DFT results

The (100) surface of SnSiO4 in P-421m (4.5 Å film) was studied in DFT-PBEsol, where its mean distance to the nearest neighbour equals 1.695 Å, its distance between the film's outermost nuclei equals 4.031 Å and its shortest distance between two atoms equals 1.634 Å.
The (10-10) surface of HfN in P63/mmc (5.4 Å film) was studied in DFT (r2SCAN) (remark: doubtful: it includes the strain energy of another functional's geometry), where its surface energy equals 2.14 J/m².
MoW3Si8 in No. 12 was studied in RPBE, where its density of states within about 0.4 eV of the Fermi level equals 0.119 states/eV per atom.
Within DFT-PBEsol, the (010) surface of Y2Re2AlSb in Amm2 (8.4 Å film) is found to have a density of states within about 0.2 eV of the Fermi level of 0.598 states/eV per atom.
Within HSE06@PBE, a (11-20)-oriented slab of GaInPAs (about 8 Å thick (on the ordered crystal's own axes), with Sb for the outermost As) is found to have an ionization energy of 5.33 eV.
CrPS4 in No. 12 was studied in rev-vdW-DF2, where its volume equals 19.9 Å³ per atom. Experimentally, CrPS4 (C2) has a volume of 20.16 Å³/atom (diffraction).
Within DFT-PBEsol, AlGa3In2As5P in No. 8 is found to have a formation energy of -0.28 eV per atom.
the rock-salt RbBr(110) surface (14.5 Å film) was studied in PBE0@PBE, where its calculated smallest direct gap equals 5.697 eV. In experiments on bulk RbBr (rocksalt, Fm-3m), the band gap is 7.4 eV.
Within RPBE, Ga3PN2 in No. 2 (remark: doubtful: it includes the strain energy of another functional's geometry) is found to have an energy of mixing from GaP and GaN in the R-3m structure of 3.074 meV/atom.
The (110) surface of YInN2 in P4/mmm (11.9 Å film) was studied in DFT-PBE, where its density of states within about 0.2 eV of the Fermi level equals 0.043 states/eV per atom.
PbTiBa2O6 in No. 99 was studied in DFT (r2SCAN), where its formation energy equals -2.66 eV per atom.
Within DFT-PBE, the (110) surface plane of halite (NaCl) (4.0 Å film) (remark: doubtful: it includes the strain energy of another functional's geometry) is found to have a surface energy of 0.30 J/m². In experiments on NaCl (Fm-3m), the surface energy is 0.3 J/m² (in air, splitting).